With GGA-PBE, we obtain for CsKSrSn4 [R3m] an average volume per atom of 39 Å3/atom.
With r2SCAN+U, we obtain for LiCr3O8 [Pnnm] an average volume per atom of 12 Å3/atom.
With r2SCAN meta-GGA, we obtain for 9R Li [R-3m] an average volume per atom of 21 Å3/atom. When it is measured, the volume is 21.06 Å³/atom (20 K, diffraction).
With r2SCAN meta-GGA, we obtain for Na2MnF4 [P4122, no. 91] an average volume per atom of 14 Å3/atom.
Calculations on ZrTa2V6 [P-3m1, no. 164] with GGA-PBE yield an average volume per atom of 16 Å3/atom.
Calculations on MnSiF6 [P312, no. 149] with r2SCANh yield an average volume per atom of 11 Å3/atom.
Calculations on BeScGaS4 [Pnma, no. 62] with r2SCANh yield an average volume per atom of 19 Å3/atom.
Calculations on GdZnGa [P-6m2, no. 187] with GGA-PBE yield an average volume per atom of 21 Å3/atom.
Calculations on Pb2MgWO6 [Cm, no. 8] with r2SCAN+rVV10 yield an average volume per atom of 13 Å3/atom. As measured, Pb2MgWO6 (Pnma) has a volume of 12.88 Å³/atom (diffraction).
Calculations on (As2I4)(NH3) [P1, no. 1] with r2SCAN+D4 yield an average volume per atom of 28 Å3/atom.
With r2SCAN+rVV10, we obtain for vacancy-ordered double perovskite Cs2HfBr6 [Fm-3m, no. 225] an average volume per atom of 35 Å3/atom.
With r2SCAN meta-GGA, we obtain for CsK2Cd3P3 [P63/mcm, no. 193] an average volume per atom of 30 Å3/atom.
With GGA-PBE, we obtain for Re3S4Br [P-1, no. 2] an average volume per atom of 25 Å3/atom.
With r2SCAN meta-GGA, we obtain for Li4Ta2O7 [I4/mmm, no. 139] an average volume per atom of 10 Å3/atom.
Calculations on Na2CdH4 [P21/m, no. 11] with r2SCAN meta-GGA yield an average volume per atom of 15 Å3/atom.
Calculations on Ni3Ru2Os2O12 [C2/m] with GGA-PBE yield an average volume per atom of 10 Å3/atom.